Calculated properties

compound & space group & functional & result & expt. \\
\hline
trigonal Al$_{4}$SSe$_{3}$ & No. 156 & MACE-MPA-0+D3(BJ) (machine-learned potential) & arithmetic mean of the Voigt and Reuss shear moduli 19.95 GPa; E$_{VRH}$ 51.16 GPa; elastic modulus C$_{11}$ 98.16 GPa; elastic modulus C$_{12}$ 34.95 GPa; elastic modulus C$_{13}$ 15.74 GPa; elastic modulus C$_{33}$ 50.12 GPa & - \\
GaN (gallium nitride) & - & SevenNet-l3i5 (machine-learned potential) & volume per atom 11.7 Å^3/atom & volume 11.52 Å³/atom (diffraction) \\